First-principles data

1. Sn3Ta2S3Se7 [P3m1]: MS-B86bl mean density of states in a window of roughly ±0.4 eV centred on EF 0.278 states/eV per atom
2. Cu4Pb2SeSTe4 [Cm]: MS-B86bl mean density of states in a window of roughly ±0.4 eV centred on EF 0.541 states/eV per atom
3. Sn2Pd3Ni3 [P21/m]: DFT (PBEsol) mean density of states in a window of roughly ±0.4 eV centred on EF 0.687 states/eV per atom
4. RuCa2O4 [Cmce], P = 8 GPa: MN15-L mean density of states in a window of roughly ±0.4 eV centred on EF 0.182 states/eV per atom, spin polarization near the Fermi level -74.97 %, largest on-site spin moment 1.540 Bohr magnetons; vs experimental value: RuCa2O4 (S-Pbca (insulating)) at ambient pressure: ordered moment 1.3 μB (for Ru, neutron powder diffraction)
5. Nb3GeO6 [P6322]: r2SCAN meta-GGA mean density of states in a window of roughly ±0.4 eV centred on EF 0.443 states/eV per atom
6. Sr12Ag2AlIn [Cmmm]: optB88-vdW mean density of states in a window of roughly ±0.4 eV centred on EF 0.916 states/eV per atom
7. Ga3In8 [C2/m]: r2SCAN meta-GGA (remark: doubtful: the k-mesh, or the interpolation on it, may be too coarse) mean density of states in a window of roughly ±0.4 eV centred on EF 0.388 states/eV per atom
8. Ge2Cu3ZnO6 [P4mm], using the Ge2Sn3ZnO6 cell parameters: r2SCAN+rVV10 mean density of states in a window of roughly ±0.4 eV centred on EF 0.234 states/eV per atom, spin polarization near the Fermi level -13.21 %
9. Ni5CoS8 [F-43m], uniaxial strain ∥ [110]: +2.4%: WC mean density of states in a window of roughly ±0.4 eV centred on EF 0.601 states/eV per atom
10. Mo3TiS2Se6 [P3m1]: vdW-DF-cx mean density of states in a window of roughly ±0.4 eV centred on EF 0.156 states/eV per atom
11. Sc4PtAuAg6 [I4mm]: HSE06 hybrid DFT mean density of states in a window of roughly ±0.4 eV centred on EF 0.341 states/eV per atom
12. HfNbMo2N4 [P-3m1], P-3m1 order with 33% unlike pairs: r2SCAN meta-GGA mean density of states in a window of roughly ±0.4 eV centred on EF 0.498 states/eV per atom, energy relative to the ordered P3m1 structure 0.010 meV/atom
13. Pd4BaO8 [R-3m]: v2-sregTM mean density of states in a window of roughly ±0.4 eV centred on EF 0.813 states/eV per atom
14. Mo3VB4 [P-1]: HSE06 hybrid DFT mean density of states in a window of roughly ±0.4 eV centred on EF 0.387 states/eV per atom
15. HfPd3Te2Se6 [P1]: WC mean density of states in a window of roughly ±0.4 eV centred on EF 0.384 states/eV per atom
16. LaTeO [Cmce], biaxial ε∥ = +1.5%, (001) plane: r2SCAN meta-GGA mean density of states in a window of roughly ±0.4 eV centred on EF 0.182 states/eV per atom, total energy per atom referenced to zero strain 3.965 meV/atom, average of the two in-plane principal stresses (tension taken as positive) 1.821 GPa
17. AlGa6AsSb6 [R3m], +2% biaxial strain parallel to (0001), zero out-of-plane strain: DFT (PBEsol) mean density of states in a window of roughly ±0.4 eV centred on EF 0.067 states/eV per atom, total energy per atom referenced to zero strain 8.358 meV/atom, average of the two in-plane principal stresses (tension taken as positive) 2.404 GPa
18. IrAg2PbF8 [P2/m]: DFT-LDA mean density of states in a window of roughly ±0.4 eV centred on EF 0.534 states/eV per atom
19. ordered In0.875Al0.125Sb [Pmm2], uniaxial strain ∥ [001]: -4.5%: r2SCAN meta-GGA (remark: doubtful: the cells may differ in a second way, such as a distortion that only some of them made, so their differences needn't come from the stated change) mean density of states in a window of roughly ±0.4 eV centred on EF 0.374 states/eV per atom, total energy per atom referenced to zero strain 7.411 meV/atom, uniaxial normal stress (compression negative) -3.679 GPa
20. V4TaZr [Cm]: DFT (PBEsol) mean density of states in a window of roughly ±0.4 eV centred on EF 1.472 states/eV per atom, energy relative to the ordered Pmma structure 2.786 meV/atom
21. Mg7P3 [P63mc]: HSEsol mean density of states in a window of roughly ±0.4 eV centred on EF 0.277 states/eV per atom
22. V2Sr3Se7 [I4/mmm], P = 3 GPa: DFT (PBEsol) mean density of states in a window of roughly ±0.4 eV centred on EF 0.590 states/eV per atom, spin polarization near the Fermi level 66.50 %, largest on-site spin moment 1.143 Bohr magnetons
23. ordered TiPtS1.5Se2.5 [Pm]: rev-vdW-DF2 mean density of states in a window of roughly ±0.4 eV centred on EF 0.301 states/eV per atom
24. Pt2CoFe9 [C2/m]: DFT (PBEsol) mean density of states in a window of roughly ±0.4 eV centred on EF 0.849 states/eV per atom, spin polarization near the Fermi level -46.55 %, largest on-site spin moment 2.698 Bohr magnetons